We ran a fit to the RPA's screening (on r²SCAN's bands) on LuVO4 (space group Cmcm) and found that its inverse range of the screening is 1.36 Å⁻¹.
We ran r2SCAN on a neutral missing Nd atom (VNd) in Nd4MgIr (space group #216) (remark: 4f moments left out) and found that its change of the net moment by a vacancy is 0.00 μB.
When Zr7Ta8CrC16 (space group #2) is calculated with r2SCAN, the volume is 11.8 Å³/atom.
When Ti2NbC2 (space group C2/c) is calculated with r2SCAN, the net moment is 0.00 μB/atom.
We ran r2SCAN on ZrSi2-type hafnium digermanide and found that its mean energy of a set of vacancies is 0.59 eV.
We ran r2SCAN on the (010) surface plane of KNbO3 (potassium niobate) (space group #38) and found that its surface energy is 0.98 J/m2.
In experiments on LiGe2VO6 (P21/c), the volume is 11.04 Å³/atom (diffraction). We ran r²SCAN+U on LiGe2VO6 (space group #15) and found that its volume is 11.4 Å³/atom.
We ran r2SCAN on CoBe3 (space group I4/mmm) and found that its net moment is 0.25 μB/atom.